Computed values

Calculations on tetragonal SrTe2 (space group I4/mcm) with r2SCAN yield an atomic volume of 35.2 Å³/atom.
With HSE06, we obtain for tetragonal AgInSiSe4 (space group I-4) an atomic volume of 26.3 Å³/atom.
Calculations on orthorhombic Ni3Rh13 (space group Amm2) with r2SCAN yield an atomic volume of 13.3 Å³/atom.
Calculations on ThPt2 (space group I4/mmm) with r2SCAN yield an atomic volume of 21.1 Å³/atom.
With r2SCAN, we obtain for tetragonal LaMn2Si2 (space group I4/mmm) an atomic volume of 18.5 Å³/atom. In the lab, it shows a volume of 17.96 Å³/atom (diffraction).
With r2SCAN, we obtain for orthorhombic NaSbTeO6 (space group Imma) an atomic volume of 14.6 Å³/atom.
Calculations on stannite Cu2ZnSiTe4 (space group I-42m) with r2SCAN yield an atomic volume of 26.6 Å³/atom.
Calculations on SrCuZn(PO4)2 (space group P-1) with r²SCAN+U+rVV10 yield an atomic volume of 11.5 Å³/atom.